{"compound": "LaLuAl2O6", "space_group": "I-42m, No. 121", "system": "+1% uniaxial strain along [110]", "method": "DFT (PBE)", "energy relative to the unstrained structure [meV/atom]": 0.753, "uniaxial normal stress (compression negative) [GPa]": 2.220}
{"compound": "GeSiCSn", "space_group": "R3m, No. 160", "system": "+1.2% biaxial strain in the (10-10) plane", "method": "DFT (PBE)", "a [Å]": 3.701, "c-axis length [Å]": 38.56, "ρ_calc [g/cm3]": 4.991, "avg. NN distance r_NN [Å]": 2.186, "shortest bond length from Si to its first coordination sphere [Å]": 1.927, "longest Si–neighbour distance in the first coordination sphere [Å]": 2.443}
{"compound": "In6PAs3Sb2", "space_group": "Pmm2, No. 25", "method": "PET-MAD-S 1.6+D3(BJ) (machine-learned potential)", "bulk modulus K [GPa]": 55}
{"compound": "HfCrCN", "space_group": "R3m", "method": "MACE-MPA-0 (machine-learned potential)", "bulk modulus K [GPa]": 236}
{"compound": "Pb3ZrTi2O9", "space_group": "Cmmm, No. 65", "method": "r2SCAN+rVV10", "electron effective mass [m_0]": 0.74}
{"compound": "wurtzite GaP", "space_group": "P63mc, No. 186", "system": "+0.5% uniaxial strain along [1-100]", "experiment": "GaP (wurtzite, P63mc): band gap 2.13 eV (nanostructure, 4 K)", "method": "HSE06@PBE", "calculated band gap E_g [eV]": 2.10}
{"compound": "ordered W0.5Mo0.5SeTe", "space_group": "P3m1, No. 156", "system": "-1.6% uniaxial strain along [1-100]", "method": "PBE+D3(BJ)", "wavenumber of the lowest-lying optical phonon at the Brillouin zone centre (negative if imaginary) [cm^-1]": 29.02}
{"compound": "YSc2AlN4", "space_group": "I4/mmm, No. 139", "system": "+3% uniaxial strain along [100]", "method": "DFT (PBE)", "calculated band gap E_g [eV]": 0.34}
{"compound": "Fe2Pt2Pd3", "space_group": "I4/mmm", "method": "MACE-MPA-0 (machine-learned potential)", "stiffness matrix element C44 [GPa]": 94.35, "Poisson's ratio from the Hill-averaged bulk and shear moduli": 0.356, "longitudinal sound speed in the polycrystalline material [km/s]": 4.322, "isotropic aggregate V_S [km/s]": 2.045, "elastic Debye temperature θ_D [K]": 280.0}
{"compound": "AlBNP", "space_group": "P3m1", "system": "on the lattice of GaBNP", "method": "DFT (PBEsol)", "wavenumber of the lowest-lying optical phonon at the Brillouin zone centre (negative if imaginary) [cm^-1]": 181.0}
{"compound": "LiScF4", "space_group": "R-3m, No. 166", "method": "rev-vdW-DF2", "remark": "doubtful", "hole eff. mass (directional harmonic avg.) [m_0]": 2.498}
{"compound": "Li2Al2SiGe3O12", "space_group": "P1", "system": "-1.6% uniaxial strain along [100]", "method": "DFT (PBE)", "cell volume per atom [Å^3/atom]": 10.7}
{"compound": "HfFeCoNi", "space_group": "P4mm, No. 99", "method": "MACE-MPA-0 (machine-learned potential)", "wavenumber of the lowest-lying optical phonon at the Brillouin zone centre (negative if imaginary) [cm^-1]": 112.4}
{"compound": "ordered Al2.5In1.5PNSb2", "space_group": "Cm, No. 8", "method": "DFT (PBEsol)", "E_f [eV atom⁻¹]": -0.14}
{"compound": "NbZrCN", "space_group": "P4/mmm, No. 123", "system": "-0.5% uniaxial strain along [100]", "method": "DFT-LDA", "calculated band gap E_g [eV]": 0.00}
{"compound": "Nb3WSe8", "space_group": "Cmmm", "system": "at 6 GPa", "method": "DFT (r2SCAN)", "a [Å]": 8.767, "length of lattice vector b [Å]": 8.794, "c-axis length [Å]": 6.777, "ρ_calc [g/cm3]": 6.956, "avg. NN distance r_NN [Å]": 2.495, "⟨d_NN⟩ (Se site, 3-fold coordination) [Å]": 2.519}